Calculated properties

Within r2SCAN+U+rVV10, YBiCoO₆ [P-1] is found to have a volume of 13.3 Å³/atom.
Within r2SCAN+rVV10, PtSi₂As₄ [R3] is found to have a volume of 20.8 Å³/atom.
Within r2SCAN+U+rVV10, FeTcF₇ [C222₁] is found to have a volume of 12.1 Å³/atom.
Within DFT-r2SCAN, Sr₃LaWN₅ [Cmcm] is found to have a volume of 19.6 Å³/atom.
Ag₂HfO₃ [P6₃cm] was studied in DFT-r2SCAN, where its volume equals 15.2 Å³/atom.
CoVWN4 [Ima2] was studied in DFT-r2SCAN, where its volume equals 10.7 Å³/atom.
Within r2SCAN+rVV10, TiMnAuP [Pmm2] is found to have a volume of 15.9 Å³/atom.
FeNiB [Fmmm] was studied in DFT-r2SCAN, where its volume equals 8.8 Å³/atom.
W₃C₂ [P6₃/mmc] was studied in DFT-r2SCAN, where its volume equals 11.7 Å³/atom.
Within DFT-r2SCAN, FeNi₂Al₃ [P-3m1] is found to have a volume of 11.8 Å³/atom.
CaTi2O4 [I41/a] was studied in r2SCAN+U, where its volume equals 12.6 Å³/atom. When CaTi2O4 (Cmcm) is measured, the volume is 10.87 Å³/atom (diffraction).
Within r2SCAN+rVV10, ordered K₀.₅Na₀.₂₅Li₀.₂₅NbO₂ [P-3m1] is found to have a volume of 11.3 Å³/atom.
Within DFT-r2SCAN, BeSi₂O₅ [Pnma] is found to have a volume of 8.9 Å³/atom.
Within DFT-r2SCAN, Ba₂CaRuSb₃ [Cmce] is found to have a volume of 35.5 Å³/atom.
NaMn(SO₄)₂ [C2/m] was studied in r2SCAN+U, where its volume equals 12.2 Å³/atom.
Within DFT-r2SCAN, SrIr₂O₅ [P4₂/mnm] is found to have a volume of 12.3 Å³/atom.
GeC [P-3] was studied in r2SCAN+rVV10, where its volume equals 16.6 Å³/atom.
Zr₃P₆O₁₇F₈ [P2₁/m] was studied in r2SCAN+rVV10, where its volume equals 13.5 Å³/atom.
Within DFT-r2SCAN, Pd₃Te₂ [P2₁/m] is found to have a volume of 21.5 Å³/atom.
Ba2Ge2Bi [P4/mbm] was studied in DFT-r2SCAN, where its volume equals 32.5 Å³/atom.
Within DFT-r2SCAN, Ho₈Ir₂₄B₅ [Pm-3m] is found to have a volume of 15.0 Å³/atom.
NdMnAsO [P4/nmm] was studied in DFT-r2SCAN, where its volume equals 18.5 Å³/atom.
Cu₃Os₄O₁₂ [P2/m] was studied in r2SCAN+U, where its volume equals 10.6 Å³/atom.
Within DFT-r2SCAN, Al₂ZrO₅ [Cmcm] is found to have a volume of 11.2 Å³/atom.